Crystal & Functional & Volume per atom [A^3/atom] & experiment \\
\hline
tetragonal pentavanadium trisilicide & r2SCAN & 12.8 & volume 13.21 Å³/atom (diffraction) \\